DFT results

When SmHf2Rh3 in P4/mmm, no. 123 is calculated with GGA-PBEsol, the ρ is 12.44 g/cm3, the energy above the lowest-energy combination of other phases is 0 meV/atom and the Fermi-level density of states is 0.87 per eV per atom.
When Lu17Al6CrO36 in P1, no. 1 is calculated with r²SCAN, the cell volume per atom is 12.2 A^3/atom.
When SrRuP in P4/nmm is calculated with r²SCAN+rVV10, the shear modulus G is 33 GPa and the elastic modulus (E) is 80 GPa.
When a (010)-oriented aluminum selenide surface in Cc, no. 9 is calculated with r²SCAN, the surface energy σ is 0.42 J m⁻².
When a (110)-oriented inverse perovskite La3InN surface is calculated with r²SCAN, the E_vac − EF is 2.22 eV.
When trigonal BaSi2 in P-3m1 is calculated with r²SCAN+rVV10, the cell volume per atom is 25.2 A^3/atom. In experiments on it, the volume is 25.20 Å³/atom (diffraction).
We ran r²SCAN on a neutral vacant O site in Rb2Zn3O4 in C2/c, no. 15 and found that its M_tot(with vacancy) − M_tot(pristine) is 0.00 μ_B.
We ran r²SCAN+rVV10 on a (011)-oriented Cu2ZnSnTe3Se surface in P1, no. 1 and found that its surface energy σ is 0.53 J m⁻².
We ran derived from a search for surface states (r²SCAN) on SrTiN2 in P4/nmm and found that its surface band gap as a percentage of the bulk gap at the semi-local level is 95 %.
When a (001)-oriented TiPdAu2 surface in Pmmn, no. 59 is calculated with r²SCAN, the ΔE_ads of undissociated H2O at the r²SCAN level is -0.69 eV.
When Rb3GdBr6 in C2/c, no. 15 is calculated with HSE, the calculated Eg^dir is 5.32 eV and the calculated Eg^SOC is 5.09 eV.
We ran r²SCAN on a (311)-oriented Sc2Ir5GeB2 surface in P4/mbm, no. 127 and found that its E_vac − EF is 4.53 eV.
When V4W5Mo2 in C2/m, no. 12 is calculated with r²SCAN, the compression modulus is 265 GPa.
We ran B3LYP on Ba7InTa16O48 in Cm and found that its cell volume per atom is 16.0 A^3/atom.
When CdBe2Te3 in Cc, no. 9 is calculated with r²SCAN+rVV10, the ρ is 5.47 g/cm3 and the E_coh is 3.21 eV/atom.
We ran DD-RSH-CAM on Ba2SrTi2O7 in I4/mmm and found that its calculated band gap energy Eg from DD-RSH-CAM is 4.59 eV.
We ran HSE on corundum-type Mg4Nb2O9 and found that its calculated Eg^dir is 5.00 eV, its calculated Eg^SOC is 4.99 eV, its ρ is 4.37 g/cm3 and its energy above the lowest-energy combination of other phases is 69 meV/atom.
We ran an optimally tuned hybrid (PBE-based) on MgZn3Te4 in I-42m and found that its tuned short-range Hartree–Fock exchange fraction is 35.9 % and its spread of the Wannier function used for tuning is 3.33 Å².
When Rh16HfW7O48 in Fmmm, no. 69 is calculated with r²SCAN, the ρ is 8.25 g/cm3, the energy above the lowest-energy combination of other phases is 13 meV/atom and the E_coh is 5.51 eV/atom.
When the (011) surface of Er2Rh3Ga5 in Ibam is calculated with r²SCAN, the E_vac − EF is 4.12 eV.
We ran HSE on YBrF2 in P21/m, no. 11 and found that its calculated band-gap energy is 5.42 eV.
When maricite sodium iron phosphate is calculated with r²SCAN+rVV10, the formation energy per atom is -2.21 eV/atom.
When alpha-manganese(II,III) oxide is calculated with r²SCAN+U+rVV10, the compression modulus is 148 GPa. Measurements on it find a bulk modulus of 137 GPa (hausmannite, powder, isothermal, pressure derivative assumed 4, static compression).
When Th5BSb4 in I4/m, no. 87 is calculated with r²SCAN+rVV10, the net spin moment is 0.00 μB/atom.
When Sc4CoGe8 in Pmm2, no. 25 is calculated with GGA-PBEsol, the shear modulus G is 57 GPa and the elastic modulus (E) is 143 GPa.
When interstitial Cu in 10H-SiC in P3m1 is calculated with the study of a defect (r²SCAN, against HSE06's band edges), the E_form (mid-gap Fermi level, growth conditions favoring the defect) is 4.63 eV and the copper interstitial defect formation energy relative to the pure element, with the Fermi level at midgap is 4.63 eV.
When Al15C8BiS8 in C2, no. 5 is calculated with r²SCANh, the net spin moment is 0.00 μB/atom.
When Dy2CuGe2O8 in Cm, no. 8 is calculated with r²SCAN, the compression modulus is 107 GPa.
When HfB in Cmcm (no spin) is calculated with r²SCAN, the ρ is 12.18 g/cm3, the E_coh is 7.05 eV/atom and the Fermi-level density of states is 0.393 per eV per atom. Experiment gives HfB (phase not stated) a density of 12.8 g/cm³.
When a vacant Se site in beta-indium monoselenide in P63/mmc, no. 194 is calculated with the study of a defect in DD-RSH-CAM (with r²SCAN+rVV10's lattice and size correction), the defect acceptor ionization energy EA − EV from DD-RSH-CAM is 1.47 eV and the depth of the deepest Se vacancy level from the nearest band edge (DD-RSH-CAM) is 0.08 eV.
We ran the study of doping limits (r²SCAN, against HSE06's band edges) on Cu2CdGeSe3S in Cm, no. 8 and found that its n-type doping limit (E_CBM − EF) is 0.282 eV and its p-type doping limit relative to the valence band maximum is 0.09 eV.
When MnFeGa in P63/mmc is calculated with r²SCAN, the compression modulus is 147 GPa.